BaSc2Si2O8 [P-3c1] | MACE-MPA-0 (machine-learned potential) | modulus of rigidity (Hill average) 24.87 GPa | modulus of elasticity (Hill average) 66.31 GPa | C11 100.7 GPa | C12 44.44 GPa | C13 50.21 GPa | C33 104.8 GPa
K2Ca2AsSb [P4mm] | PET-OMAD-S (machine-learned potential) | modulus of rigidity (Hill average) 10.01 GPa | modulus of elasticity (Hill average) 25.76 GPa | C11 39.63 GPa | C12 4.60 GPa | C13 14.98 GPa | C33 32.63 GPa
ScN [P6_3/mmc] | r2SCAN+rVV10 | modulus of rigidity (Hill average) 135.5 GPa | modulus of elasticity (Hill average) 332.3 GPa | total energy with respect to the NaCl-type structure 347.4 meV/atom | isotropic Poisson ratio (VRH) 0.226 | speed of sound (longitudinal, polycrystalline) 9.582 km/s
Ta2TiW2C5 [C2/m] | PET-OMAD-S (machine-learned potential) | modulus of rigidity (Hill average) 158.2 GPa | modulus of elasticity (Hill average) 405.6 GPa | isotropic Poisson ratio (VRH) 0.282 | speed of sound (longitudinal, polycrystalline) 6.259 km/s | isotropic aggregate VS 3.450 km/s | elastic Debye temperature θD 523.4 K
Ga3P2Sb [P3m1], lattice fixed to that of In3P2Sb | MACE-MPA-0 (machine-learned potential) | modulus of rigidity (Hill average) 22.26 GPa | modulus of elasticity (Hill average) 44.04 GPa | C11 50.87 GPa | C12 3.88 GPa | C13 -2.75 GPa | C33 34.68 GPa
Mg6STe5 [Cm] | PET-OMat-S (machine-learned potential) | modulus of rigidity (Hill average) 12.75 GPa | modulus of elasticity (Hill average) 34.23 GPa
rutile HfO2 | r²SCAN | modulus of rigidity (Hill average) 108.6 GPa | modulus of elasticity (Hill average) 281.0 GPa | C11 284.8 GPa | C13 153.8 GPa | C33 488.1 GPa [experimental value: HfO2 (P21/c): shear modulus = 109.2 GPa (powder, sonic resonance at room temperature), Young's modulus = 283.6 GPa (powder, sonic resonance at room temperature)]
zinc-blende CdTe | optB86b-vdW | modulus of rigidity (Hill average) 12.49 GPa | modulus of elasticity (Hill average) 33.82 GPa | C11 48.54 GPa | C12 33.68 GPa | C44 17.68 GPa [experimental value: shear modulus = 14.2 GPa, Young's modulus = 36.5 GPa (polycrystal, 298 K, hot-pressed), C11 = 53.51 GPa (zincblende, 298 K), C12 = 36.8 GPa (298 K), C44 = 20.18 GPa (zinc blende, 298 K)]